First-principles data

BaLa2In2Se7 [#55]
functional: r2SCANh
calculated minimum direct band gap: 1.74 eV

BaSm2Ti4O12 [#6]
functional: BLYP
remark: 4f levels left out
calculated minimum direct band gap: 2.30 eV

trigonal Te [P3121], on the r2SCAN+rVV10 structure
functional: LC-ωPBE
calculated minimum direct band gap: 4.62 eV
measured: band gap = 0.33 eV (hexagonal)

LiSrAl3N4 [#2], on the r2SCAN structure
functional: HISS
calculated minimum direct band gap: 5.06 eV

zircon-type ErPO4
functional: HSE06+D3
remark: 4f levels left out
calculated minimum direct band gap: 8.24 eV

demicheleite-(I) (BiSI), on the r2SCAN+rVV10 structure
functional: G₀W₀@HSE06
calculated minimum direct band gap: 2.82 eV
measured: smallest direct gap = 1.63 eV (room-temperature photoluminescence peak)

pyrite-type NiS2 [#205]
functional: r2SCAN0
calculated minimum direct band gap: 4.10 eV

Ca2Ta2O7 [#5]
functional: B3LYP
calculated minimum direct band gap: 5.23 eV

CsB3O5 [#19], on the r2SCAN structure
functional: HISS
calculated minimum direct band gap: 8.16 eV
measured: optical gap = 7.42 eV (absorption edge)

Na2SiO3 [#36]
functional: BLYP
calculated minimum direct band gap: 4.16 eV

antifluorite Rb2S [#225]
functional: hybrid DFT (HSE06)
calculated minimum direct band gap: 3.28 eV

NaCl-type RbI, on the r2SCAN+rVV10 structure
functional: QSGW with the vertex
calculated minimum direct band gap: 6.61 eV
measured: band gap = 6.1 eV (rocksalt)

cubic ZrO2 [#225]
functional: LAK
calculated minimum direct band gap: 4.32 eV
measured: ZrO2 (monoclinic, P21/c): smallest direct gap = 5.3 eV (electron energy loss spectroscopy)

K2Mg(CO3)2 [#166]
functional: MS2
calculated minimum direct band gap: 4.76 eV

β-Ga2Se3 [Cc]
functional: HSEsol
calculated minimum direct band gap: 2.10 eV
measured: band gap = 1.98 eV (β, 300 K, electrical)

TeI4 [I41/amd], on the r2SCAN+rVV10 structure
functional: TASK
calculated minimum direct band gap: 2.17 eV